{"compound": "simple cubic Si", "method": "LDA", "mean atomic volume [Å^3/atom]": 15.7, "experimental value": "Si (Fd-3m): volume 20.02 Å³/atom (diffraction)"}
{"compound": "Ga8P3As3Sb2", "space_group": "Pm", "system": "+1.8% shear strain between [001] and [010]", "method": "PBEsol", "remark": "doubtful: the gap is so narrow that the bands may be crossed or inverted", "computed VBM–CBM gap [eV]": 0.07}